[r2SCANh] Lu5In3 [P63/mcm]: average volume per atom = 26.9 Å³ per atom
[GGA-PBEsol] CsH2PO4 [P21/m]: average volume per atom = 14.5 Å³ per atom [experimental value: volume = 14.67 Å³/atom (diffraction)]
[vdW-DF3-opt2] ZnB12O14(OH)10 [P21/c]: average volume per atom = 8.8 Å³ per atom [experimental value: volume = 8.94 Å³/atom (296 K, diffraction)]
[HSE06 hybrid DFT] tetragonal BiClO [P4/nmm, No. 129]: average volume per atom = 19.9 Å³ per atom [experimental value: volume = 18.52 Å³/atom (diffraction)]
[revPBE+D3] Dy-211 (BaCuDy2O5): average volume per atom = 13.7 Å³ per atom [experimental value: volume = 13.73 Å³/atom (diffraction)]
[vdW-DF3-opt2] eulytite (Bi4O12Si3): average volume per atom = 14.4 Å³ per atom [experimental value: volume = 14.28 Å³/atom (diffraction)]
[HSE06+D3] A15 Cr3Ga [Pm-3n]: average volume per atom = 14.6 Å³ per atom [experimental value: volume = 12.58 Å³/atom (diffraction)]
[DFT-LDA] cubic OV: average volume per atom = 8.7 Å³ per atom [experimental value: volume = 8.57 Å³/atom (diffraction)]
[rev-vdW-DF2] B4Mg [Pnma, No. 62]: average volume per atom = 8.9 Å³ per atom [experimental value: volume = 9.04 Å³/atom (diffraction)]
[HSE06 hybrid DFT] orthorhombic PSi [Cmc21, No. 36]: average volume per atom = 23.3 Å³ per atom [experimental value: volume = 20.64 Å³/atom (293 K, diffraction)]
[r2SCAN0] Cu2O5S2Sc2Sr3 [I4/mmm, No. 139]: average volume per atom = 15.2 Å³ per atom [experimental value: volume = 15.42 Å³/atom (diffraction)]
[r2SCAN meta-GGA] Cl3Ta [C2/m, No. 12]: average volume per atom = 24.4 Å³ per atom [experimental value: Cl3Ta (Fd-3m): volume = 41.17 Å³/atom (diffraction)]
[PET-MAD (a learned potential that was trained on r2SCAN), at its own relaxed structure and not DFT's] B2 LuIr [Pm-3m]: average volume per atom = 18.5 Å³ per atom [experimental value: volume = 18.46 Å³/atom (diffraction)]
[r2SCAN meta-GGA] tetragonal TlInTe2 [I4/mcm]: average volume per atom = 34.1 Å³ per atom [experimental value: volume = 32.38 Å³/atom (diffraction)]
[r2SCAN+D3] NiSO4 [Cmcm]: average volume per atom = 10.5 Å³ per atom [experimental value: volume = 10.68 Å³/atom (diffraction)]
[revTPSS] MoO5V [P4/n, No. 85]: average volume per atom = 14.0 Å³ per atom [experimental value: volume = 13.30 Å³/atom (diffraction)]